Calculated properties

Q: What does HSE give for Y3NbRu4 in P4/mmm, No. 123?
A: The density of states within about 0.2 eV of the Fermi level is 0.316 states/eV per atom.

Task: estimate the r2SCAN+D3(BJ) result for the (001) surface plane of Mg6Sn5Bi in Immm, No. 71 (thickness t = 21.7 Å).
Answer: density of states within about 0.2 eV of the Fermi level 0.450 states/eV per atom

Task: estimate the GGA-PBEsol result for a (010) thin film of Fe5Ni (approx. thickness: 15 Å, orientation: {110} (parent cubic basis), substitution: Cr for outermost Fe) (remark: doubtful).
Answer: density of states within about 0.2 eV of the Fermi level 1.288 states/eV per atom, spin polarisation near the Fermi level -0.86 % and largest spin moment on one atom 1.920 μB

Task: estimate the r²SCAN result for the (100) surface plane of Rh2InSn in I4/mmm, No. 139 (thickness t = 6.5 Å).
Answer: density of states within about 0.2 eV of the Fermi level 0.675 states/eV per atom

Task: estimate the r2SCAN+SOC result for the (10-10) surface of BaLa3 in R-3m (10.8 Å film).
Answer: density of states within about 0.2 eV of the Fermi level 1.677 states/eV per atom

Task: estimate the r²SCAN result for the (100) surface plane of W4Mo in I4/m, No. 87 (thickness t = 7.0 Å).
Answer: density of states within about 0.2 eV of the Fermi level 0.869 states/eV per atom

Task: estimate the r2SCAN+D3(BJ)-ATM result for the (110) surface plane of AgCu9 in P4/mmm, No. 123 (thickness t = 5.5 Å) (remark: doubtful).
Answer: density of states within about 0.2 eV of the Fermi level 0.294 states/eV per atom

Q: What does r²SCAN give for Zr2AgIn in P4/mmm, No. 123?
A: The density of states within about 0.2 eV of the Fermi level is 0.769 states/eV per atom and the mean Fermi velocity is 3.922 10⁵ m/s.

Task: estimate the BLYP+U result for PrMn2Ge2 in I4/mmm.
Answer: density of states within about 0.2 eV of the Fermi level 1.796 states/eV per atom, spin polarisation near the Fermi level 49.61 % and largest spin moment on one atom 2.206 μB
In the lab, it shows an ordered moment of 2.8 μB (for Mn, 2 K, neutron diffraction).

Q: What does r²SCAN give for MgSc4Al5 in P4/mmm, No. 123?
A: The density of states within about 0.2 eV of the Fermi level is 0.518 states/eV per atom.

Q: What does HSE give for the (10-10) surface of SrPd2Ga in P63/mmc (3.8 Å film)?
A: The density of states within about 0.2 eV of the Fermi level is 0.469 states/eV per atom.

Q: What does r²SCAN give for the (110) surface of CaAuInGa in Cmc21 (12.5 Å film)?
A: The density of states within about 0.2 eV of the Fermi level is 0.366 states/eV per atom.

Q: What does BEEF-vdW give for a (100) thin film of Mn2Pt5Zn (thickness ≈ 8 Å, indexed as {110} in the underlying cubic cell)?
A: The density of states within about 0.2 eV of the Fermi level is 0.677 states/eV per atom, the spin polarisation near the Fermi level is 8.06 % and the largest spin moment on one atom is 4.029 μB.

Q: What does r2SCAN+D3(BJ) give for La3Zn2Ga in Cmmm, No. 65?
A: The density of states within about 0.2 eV of the Fermi level is 1.034 states/eV per atom.

Q: What does GGA-PBEsol give for the (10-11) surface plane of β-ditantalum nitride (thickness t = 13.4 Å)?
A: The density of states within about 0.2 eV of the Fermi level is 0.536 states/eV per atom.

Task: estimate the r²SCAN result for the (0001) surface plane of Ag3ZnIn3 in P63/mmc, No. 194 (thickness t = 6.7 Å).
Answer: density of states within about 0.2 eV of the Fermi level 0.522 states/eV per atom

Task: estimate the r²SCAN result for the (100) surface plane of Y5SiSe4 in I4/m, No. 87 (thickness t = 9.0 Å).
Answer: density of states within about 0.2 eV of the Fermi level 0.431 states/eV per atom

Task: estimate the GGA-PBEsol result for the (001) surface plane of TaCuGe in Pnma, No. 62 (thickness t = 11.1 Å).
Answer: density of states within about 0.2 eV of the Fermi level 0.496 states/eV per atom

Q: What does r²SCAN give for the (10-10) surface plane of Sc3Ir2In3 in P-62m, No. 189 (thickness t = 12.8 Å) (remark: doubtful)?
A: The density of states within about 0.2 eV of the Fermi level is 0.617 states/eV per atom.

Q: What does GGA-PBEsol give for the (100) surface plane of LaPt3Sb in I4mm, No. 107 (thickness t = 8.3 Å)?
A: The density of states within about 0.2 eV of the Fermi level is 0.635 states/eV per atom.

Task: estimate the HISS result for CoNi2 in Immm, No. 71.
Answer: density of states within about 0.2 eV of the Fermi level 0.305 states/eV per atom, spin polarisation near the Fermi level -38.26 % and largest spin moment on one atom 2.208 μB

Q: What does GAM give for La2RhPtP2 in P-6m2, No. 187?
A: The density of states within about 0.2 eV of the Fermi level is 0.302 states/eV per atom.

Task: estimate the r²SCAN result for the (0001) surface plane of Ti2Pt3Zn2 in R-3m, No. 166 (thickness t = 13.2 Å).
Answer: density of states within about 0.2 eV of the Fermi level 0.424 states/eV per atom

Q: What does HSEsol give for Fe6PtPdNi2 in P4mm?
A: The density of states within about 0.2 eV of the Fermi level is 0.317 states/eV per atom, the spin polarisation near the Fermi level is -33.22 % and the largest spin moment on one atom is 3.496 μB.

Q: What does BEEF-vdW give for ZrTiGe in I4/mmm, No. 139?
A: The density of states within about 0.2 eV of the Fermi level is 0.987 states/eV per atom.

Q: What does r²SCAN give for Sn4SbAs2 in I-42m?
A: The density of states within about 0.2 eV of the Fermi level is 0.322 states/eV per atom.

Q: What does HSEsol give for the (0001) surface plane of Ti2V4W3 in P-3m1, No. 164 (thickness t = 8.0 Å)?
A: The density of states within about 0.2 eV of the Fermi level is 0.753 states/eV per atom.

Q: What does r2SCAN+SOC give for the (110) surface plane of NbPt2 in Immm, No. 71 (thickness t = 6.8 Å)?
A: The density of states within about 0.2 eV of the Fermi level is 0.580 states/eV per atom.

Task: estimate the vdW-DF-cx result for the (100) surface plane of Ta4WC5 in C2/m, No. 12 (thickness t = 9.0 Å).
Answer: density of states within about 0.2 eV of the Fermi level 0.399 states/eV per atom

Task: estimate the HSE result for the (100) surface plane of ZrCoPt2 in I4/mmm, No. 139 (thickness t = 3.9 Å).
Answer: density of states within about 0.2 eV of the Fermi level 0.450 states/eV per atom and largest spin moment on one atom 2.488 μB

Task: estimate the HSE result for the (100) surface plane of AuIn8 in I4/mmm, No. 139 (thickness t = 4.9 Å) (remark: doubtful).
Answer: density of states within about 0.2 eV of the Fermi level 0.654 states/eV per atom

Task: estimate the r²SCAN result for the (100) surface of HfMn4As2 in P42/mnm (10.4 Å film).
Answer: density of states within about 0.2 eV of the Fermi level 0.742 states/eV per atom, spin polarisation near the Fermi level -10.05 % and largest spin moment on one atom 3.842 μB